Formula & Symmetry & Functional & Volume per atom [Å³/atom] & experiment \\
\hline
Ti3Mn2Al3 & Immm, #71 & DFT-r2SCAN & 15.3 & - \\
Zr4MnBi2 & I4/mcm, #140 & DFT-r2SCAN & 23.9 & - \\
TlMgF5 & C2/c, #15 & DFT-r2SCAN & 13.9 & - \\
Fr4USe4 & I-42m & r2SCAN+rVV10 & 45.7 & - \\
C4H4BrCsN2O3 & P21/c & r2SCAN+rVV10 & 13.7 & volume 14.39 Å³/atom (293 K, diffraction) \\
Ti4FeCu & P4/mmm, #123 & DFT-r2SCAN & 14.6 & - \\
CsPbAcSe3 & P21/m & r2SCAN+rVV10 & 39.5 & - \\
CePu4Co3 & P4/mbm, #127 & DFT-r2SCAN & 20.2 & CePu4Co3 (I4/mcm): volume 19.37 Å³/atom (diffraction) \\
BaLaMnTe4 & P21/m, #11 & r2SCAN+rVV10 & 33.9 & - \\
NaFeAmWO6 & P21, #4 & r2SCAN+U & 12.0 & - \\
C13H10N2O2 & P-1, #2 & r2SCAN+rVV10 & 9.7 & - \\
MgWRh6 & P4/mmm, #123 & DFT-r2SCAN & 14.1 & - \\
SrSbBr & P21/m, #11 & r2SCAN+rVV10 & 30.2 & - \\
MgZr2Pd3 & P4/mmm, #123 & DFT-r2SCAN & 17.8 & - \\
Ca(OH)I & C2/m, #12 & r2SCAN+rVV10 & 20.6 & - \\
RbKNa2O2 & P-3m1 & DFT-r2SCAN & 17.8 & - \\
CsCF5 & Amm2, #38 & DFT-r2SCAN & 18.3 & - \\
Sc6C2O & Pnnm & DFT-r2SCAN & 16.4 & - \\
Cs8BeZr6Br20 & Fm-3m, #225 & r2SCAN+rVV10 & 35.8 & - \\
La2CuAl & Imm2, #44 & DFT-r2SCAN & 24.7 & - \\
Ca2LaMn2O7 & I4/mmm & r2SCAN+U & 11.8 & - \\
BaAcAlSe4 & P21/m, #11 & r2SCAN+rVV10 & 29.7 & - \\
V4CoRu5 & P4/mmm, #123 & DFT-r2SCAN & 13.3 & - \\
VMnB2 & Amm2, #38 & DFT-r2SCAN & 8.8 & - \\
BaRh2B2N & I4/mmm, #139 & DFT-r2SCAN & 13.3 & - \\
CuPt3O8 & R-3m & r2SCAN+U+rVV10 & 11.5 & - \\
PbPdCl4 & I-4m2, #119 & r2SCAN+rVV10 & 27.5 & - \\
AtI & Cmcm & r2SCAN+rVV10 & 43.8 & - \\
ordered Sr0.5Ca0.5NiIn2 & Amm2, #38 & DFT-r2SCAN & 22.3 & - \\
La4Au3Sn & Pmm2, #25 & DFT-r2SCAN & 29.1 & - \\
TiFe3 & Fm-3m & DFT-r2SCAN & 12.4 & - \\
Mn4GeAs3 & Pmm2, #25 & DFT-r2SCAN & 17.1 & - \\